Calculated properties

## tetragonal strontium lead titanium oxide (SrPbTi2O6) (#123), (001) in-plane biaxial strain of +0.5%
DFT (r2SCAN) results
volume: 12.2 Å³/atom

## Pb2HfSnO6 (P4/m)
SevenNet-0 (machine-learned potential) results
volume: 14.1 Å³/atom

## In2GaYN4 (Pm), at 1.5 GPa
DFT (r2SCAN) results
volume: 14.9 Å³/atom

## hcp Sc (#194), at 3 gigapascals
DFT (PBE) results
volume: 23.4 Å³/atom
observed: Sc (P63/mmc) at ambient pressure: volume = 25.00 Å³/atom (diffraction)

## orthorhombic chromium tungsten nitride (CrWN2) (#25), -1% uniaxial deformation along [010]
DFT (PBEsol) results
volume: 9.0 Å³/atom

## rhombohedral Cd2SeTe4Zn3 (#160), at 1.5 gigapascals
DFT (r2SCAN) results
volume: 29.0 Å³/atom

## orthorhombic TiTaHfAl9 intermetallic (#42)
PET-OMat-S (machine-learned potential) results
volume: 16.3 Å³/atom

## zinc-blende BP (#216)
GFN1-xTB (tight binding) results
volume: 12.0 Å³/atom
observed: volume = 11.68 Å³/atom (diffraction)

## cubic PtCuAl intermetallic (#216)
DFT (PBEsol) results
volume: 15.3 Å³/atom

## tetragonal bismuth iron aluminum oxide (Bi2FeAlO6) (#123)
PET-OMat-S (machine-learned potential) results
volume: 11.1 Å³/atom

## orthorhombic PdAg3 intermetallic (#65)
DFT-LDA results
volume: 15.5 Å³/atom

## KO4Cl (F-43m)
PBEsol+D3(BJ) results
volume: 16.2 Å³/atom
observed: volume = 17.37 Å³/atom (diffraction)

## tetragonal lead hafnium titanium oxide (Pb2HfTiO6) (#107), at 7.5 gigapascals
DFT (PBEsol) results
volume: 12.6 Å³/atom

## orthorhombic gallium indium arsenide (GaIn3As4) (#25)
DFT (PBE) results
volume: 28.4 Å³/atom

## rhombohedral hafnium vanadium oxide (HfVO4) (#166)
DFT (PBE) results
volume: 9.9 Å³/atom

## 2H-Se2W, (0001) in-plane biaxial strain of +1.5%
PET-OMAD-S+D3(BJ) (machine-learned potential) results
volume: 19.3 Å³/atom
observed: unstrained Se2W (P63/mmc): volume = 20.15 Å³/atom (diffraction)